Calculated properties

Compound  Space group  Case  Functional  Remark  Result  experiment
InZnSbTe  R3m  -  LDA  doubtful: the gap is so narrow that the bands may be inverted  hole eff. mass (directional harmonic avg.) 0.056 mₑ  -
SnGeC10  P3m1  -  PBEsol  -  volume per atom 9.0 Å³ per atom  -
copper(I) nitride (Cu3N)  Pm-3m  -  HSE06  -  computed smallest valence-to-conduction band gap at the same k-point 1.688 eV  Cu3N (Pm-3m): smallest direct gap 1.9 eV (direct Tauc gap, N-rich film sputtered in N2+Ar at 5.0 Pa, surface oxidised, transmission)
orthorhombic indium tungstate  -  -  r2SCAN+D3(BJ)-ATM  -  computed bandgap energy 5.08 eV  -
CuSrSe2  Cmcm  (001) in-plane biaxial strain of -1.2%  AM05  -  density of states within about 0.2 eV of the Fermi energy 0.141 states/eV per atom  -
Al3Y6O2  I4/mmm  at the lattice parameters of Y6In3O2  LDA  -  density of states within about 0.4 eV of the Fermi energy 0.664 states/eV per atom  -
Co2SrBa3O9  P-3m1  -  HSE06  -  net magnetization 0.27 Bohr magnetons per atom  -
Co7Mo  P-6m2  -  PBEsol  -  volume per atom 10.7 Å³ per atom  -
Cd4HgO5  C2/m  +2.4% biaxial strain in the (001) plane  PBEsol  -  energy relative to the unstrained structure 7.237 meV atom⁻¹; average of the two in-plane principal stresses (tension taken as positive) 3.614 GPa  -
TaZr2Te6  C2/m  [100]–[010] shear strain: +4.5%  HSE06+D3(BJ)  -  computed bandgap energy 0.00 eV  -
InCuPd2  P4/mmm  -  MACE-MPA-0 (machine-learned potential)  -  volume per atom 15.8 Å³ per atom  -
Cs2Cu2Cd2Se3S  Cm  -  HSE06  -  length of lattice vector a 14.66 angstrom; unit cell dimension b 6.766 angstrom; unit-cell edge length c 6.098 angstrom; theoretical density 4.870 g cm⁻³; average nearest-neighbor distance 2.588 angstrom; angle between the a and c axes of the conventional cell 90.15 degrees  -
FeMoV6  P4/mmm  -  r²SCAN  -  density of states within about 0.2 eV of the Fermi energy 0.979 states/eV per atom  -
C16H24Cl2N2O4  P-1  -  r2SCAN+D3(BJ)  -  volume per atom 8.5 Å³ per atom  volume 8.71 Å³/atom (100 K, diffraction)
Al3Cu2Co  P-3m1  -  MVS  -  density of states within about 0.2 eV of the Fermi energy 0.279 states/eV per atom  -
In3Ru  P42/mnm  (110) in-plane biaxial strain of +3%  PET-OMat-S+D3(BJ) (machine-learned potential)  -  volume per atom 23.2 Å³ per atom  -
SbOBr  P4/nmm  +4.5% biaxial strain in the (001) plane  HSE06+D3  -  computed bandgap energy 2.01 eV  -
TaHf2S2Se4  P3m1  -  HSE06  -  density of states within about 0.2 eV of the Fermi energy 0.211 states/eV per atom  -
rutile MoO2  P42/mnm  -  HSE06  doubtful: the cells may differ in a second way, such as a distortion that only some of them made, so their differences needn't come from the stated change  density of states within about 0.2 eV of the Fermi energy 0.080 states/eV per atom; DOS spin polarization near EF 100 %; largest on-site spin moment 1.889 Bohr magnetons  -
C10H2CuF12O4  P-1  -  optPBE-vdW  -  volume per atom 11.6 Å³ per atom  volume 12.02 Å³/atom (100 K, diffraction)
HgSnPb3Se5  R3m  -  HSE06  -  computed smallest valence-to-conduction band gap at the same k-point 0.667 eV  -
In4HgAs4Te  R3m  -  MACE-MPA-0+D3(BJ) (machine-learned potential)  -  volume per atom 30.0 Å³ per atom  -
AlGa5N4Sb2  P3m1  -  r²SCAN  -  theoretical density 5.651 g cm⁻³; average nearest-neighbor distance 2.079 angstrom; length of lattice vector a 3.150 angstrom; unit-cell edge length c 23.09 angstrom; average distance from the N site to its 4 nearest neighbors 1.941 angstrom  -
BiPd9Fe2  I4/mmm  I4/mmm atomic arrangement with 67% mixed pairs  PBEsol  not the ground state  net magnetization 0.74 Bohr magnetons per atom  -
Au9CuAg2  C2/m  -  PBEsol  -  heat of formation -0.03 eV atom⁻¹  -
Ge10Sn3SiC2  Cm  +2.4% uniaxial deformation along [010]  PBEsol  -  density of states within about 0.4 eV of the Fermi energy 0.201 states/eV per atom; energy relative to the unstrained structure 3.391 meV atom⁻¹; applied uniaxial stress (σ > 0 for tension) 2.147 GPa  -
Pb4Ge3Sn  Cmm2  -  HSE06  -  density of states within about 0.2 eV of the Fermi energy 0.189 states/eV per atom  -
YBO2Se  Cmc21  +1.2% uniaxial deformation along [010]  HSE06  -  computed smallest valence-to-conduction band gap at the same k-point 3.882 eV; energy relative to the unstrained structure 0.430 meV atom⁻¹; applied uniaxial stress (σ > 0 for tension) 0.746 GPa  -
CoLaSb  I41md  -  HSE06  doubtful: it relaxed to a cell whose proportions differ from the given one's by over 8%  lowest Γ-point phonon frequency excluding acoustic modes (imaginary reported as negative) 50.29 cm-1  -
Ni5Co  P-62m  -  PBEsol+SOC  -  density of states within about 0.2 eV of the Fermi energy 1.511 states/eV per atom; largest on-site spin moment 1.778 Bohr magnetons; magnitude of the largest atomic orbital magnetic moment 0.073 Bohr magnetons  -
HZO (HfZrO4)  Pmmn  -  LAK  doubtful: it includes the strain energy of another functional's geometry  heat of formation -3.85 eV atom⁻¹  -
AgCrP2S6  P2/c  +2.4% uniaxial strain along [001], other dimensions held  r2SCAN+rVV10  not the ground state  net magnetization 0.30 Bohr magnetons per atom  -